Simulation summary

## filled skutterudite CeFe4P12
PBE+D3 results
cell parameter a: 7.698 Å
lab value: a = 7.792 Å (filled skutterudite, X-ray diffraction)

## Ba3Gd2P4S16 (space group Pbcn, orthorhombic)
vdW-DF3-opt2 results
cell parameter a: 19.021 Å
unit cell dimension b: 10.229 Å
unit cell dimension c: 12.612 Å
lab value: a = 19.127, b = 10.28, c = 12.648 Å (293 K, diffraction, on the paper's own axes)

## C15 ZrZn2 (space group Fd-3m, cubic)
DFT (PBE) results
cell parameter a: 7.398 Å
lab value: a = 7.41 Å (cubic)

## NaH3Se2O6 (space group P21/c)
revPBE results
remark: it relaxed far from the starting structure
cell parameter a: 6.068 Å
unit cell dimension b: 5.646 Å
unit cell dimension c: 11.899 Å
crystallographic angle β: 116.61 degrees

## AlB2-type hafnium diboride
AM05 results
cell parameter a: 3.127 Å
unit cell dimension c: 3.444 Å
lab value: a = 3.141 Å (hexagonal)

## rock-salt palladium hydride
r²SCAN+rVV10 results
cell parameter a: 4.085 Å
lab value: a = 4.09 Å (powder, 77 K)

## lithium trivanadate (LiV3O8) (space group P2_1/m, monoclinic)
r2SCAN meta-GGA results
cell parameter a: 6.687 Å
unit cell dimension b: 3.547 Å
unit cell dimension c: 11.736 Å
crystallographic angle β: 104.67 degrees

## Ba2CoWO6 (space group Fm-3m, cubic)
B3LYP results
cell parameter a: 8.201 Å
lab value: a = 8.106 Å (cubic double perovskite, rock-salt ordered, 300 K, neutron powder diffraction)

## NdAlGe (space group I4_1md, tetragonal)
r²SCANh results
cell parameter a: 4.265 Å
unit cell dimension c: 14.624 Å
lab value: a = 4.226, c = 14.604 Å (tetragonal LaPtSi type, 20 K, neutron powder diffraction)

## Nd10OSe14 (space group I4_1/acd, tetragonal)
vdW-DF2 results
cell parameter a: 16.182 Å
unit cell dimension c: 21.465 Å
lab value: a = 15.598, c = 20.629 Å (293 K, diffraction)

## C14 Laves phase NbFe2 (space group P6_3/mmc, hexagonal)
HSE06 hybrid DFT results
cell parameter a: 4.957 Å
unit cell dimension c: 8.074 Å
lab value: a = 4.82, c = 7.87 Å (MgZn2 type (C14))

## RhAs3 (space group Im-3)
vdW-DF2 results
cell parameter a: 8.875 Å
lab value: a = 8.443 Å (skutterudite, 298 K)

## monoclinic lanthanum phosphate
rVV10 results
cell parameter a: 6.580 Å
unit cell dimension b: 7.135 Å
unit cell dimension c: 8.364 Å
crystallographic angle β: 126.66 degrees
lab value: a = 6.839, b = 7.075, c = 6.508 Å (monazite, P21/n setting, powder XRD, on the paper's own axes)

## skutterudite cobalt triantimonide
BEEF-vdW results
cell parameter a: 9.185 Å
lab value: a = 9.039 Å (skutterudite, 298 K)

## CeSi (space group Pnma)
HSE06+D3 results
cell parameter a: 8.193 Å
unit cell dimension b: 3.910 Å
unit cell dimension c: 5.840 Å
lab value: a = 8.301, b = 3.966, c = 5.965 Å (295 K, neutron powder diffraction, on the paper's own axes)

## ThSi2-type barium digermanide
DFT (PBE) results
cell parameter a: 4.815 Å
unit cell dimension c: 14.865 Å
lab value: a = 4.755, c = 14.731 Å (diffraction)

## B2 ScAu
revTPSS results
cell parameter a: 3.367 Å
lab value: a = 3.369 Å (experimental lattice constant quoted from earlier work)

## 1T-TiSe2 (space group P-3m1)
HSE06 hybrid DFT results
cell parameter a: 3.551 Å
unit cell dimension c: 6.709 Å
lab value: a = 3.537, c = 6 Å (C6 (CdI2 type), 298 K)

## α-lanthanum sulfide
PBE0 results
cell parameter a: 7.596 Å
unit cell dimension b: 4.147 Å
unit cell dimension c: 15.881 Å
lab value: a = 7.66, b = 4.22, c = 15.95 Å (diffraction, on the paper's own axes)

## K2NiF4-type strontium orthotitanate
BLYP results
cell parameter a: 3.956 Å
unit cell dimension c: 12.779 Å
lab value: a = 3.89, c = 12.7 Å (Ruddlesden-Popper)

## cerium tritelluride (CeTe3) (space group Cmcm, orthorhombic)
rVV10 results
cell parameter a: 4.476 Å
unit cell dimension b: 26.145 Å
unit cell dimension c: 4.481 Å
lab value: b = 26.02 Å (single crystal, X-ray diffraction, on the paper's own axes)

## Tl3CuNb2Se12 (space group P2_1/c, monoclinic)
optB86b-vdW results
cell parameter a: 9.568 Å
unit cell dimension b: 13.262 Å
unit cell dimension c: 16.934 Å
crystallographic angle β: 117.86 degrees

## Cu12Sb4S13 tetrahedrite
RPBE results
cell parameter a: 10.545 Å
lab value: a = 10.327 Å (tetrahedrite)

## Fe3Si (space group Fm-3m)
HSEsol results
cell parameter a: 5.679 Å
lab value: a = 5.65 Å (cubic AlFe3-type, powder, 300 K, X-ray diffraction)